DFT results

When InGa4AlN6 in Cm, No. 8 is calculated with GFN1-xTB (tight binding), the lowest ω_opt(Γ) (< 0 if imaginary) is 70.37 1/cm. We ran GLLB-SC on cubic LiI (remark: doubtful) and found that its electron band mass is 0.30 m₀. When Cs2PbSnCl6 in P4/mmm is calculated with DFT (PBE), the directionally averaged hole effective mass (harmonic mean) is 0.161 m₀. When Ba2Ti2Fe2As4O in I4/mmm, No. 139 is calculated with rev-vdW-DF2 (remark: doubtful), the density of states N(E) averaged over approximately E_F ± 0.4 eV is 0.683 states/eV per atom. We ran PBE+D3(BJ) on TiSeTe in P-6m2, No. 187 and found that its E_form is -0.77 eV/atom. When ScVAs3I3 in Pm, No. 6 ((001)-plane biaxial strain: +2.4%, cell clamped out of plane) is calculated with PBE+D3(BJ), the magnetic moment per atom is 0.27 μ_B/atom. When B5NP4 in Cm, No. 8 is calculated with GFN1-xTB (tight binding), the B_0 is 183 GPa. When AuCuAl4 in Cccm, No. 66 is calculated with DFT (PBE), the density of states N(E) averaged over approximately E_F ± 0.4 eV is 0.348 states/eV per atom. We ran PET-OMat-S (machine-learned potential) on CaMg2Bi2 in P-3m1, No. 164 (uniaxially strained by -0.5% along [1-100]) and found that its atomic volume is 30.8 Å³/atom. When unstrained CaMg2Bi2 (P-3m1) is measured, the volume is 29.76 Å³/atom (diffraction). We ran MACE-MPA-0 (machine-learned potential) on Mg3Zn2O5 in R-3m, No. 166 and found that its E_form is -2.27 eV/atom. We ran MACE-MPA-0+D3(BJ) (machine-learned potential) on AgCl in P6_3mc, No. 186 and found that its atomic volume is 26.7 Å³/atom. Measurements on AgCl (Fm-3m) find a volume of 21.33 Å³/atom (diffraction). We ran LDA (VWN) on TiMo4Cr3N8 in P3m1, No. 156 (8 GPa) and found that its computed bandgap is 0.00 eV.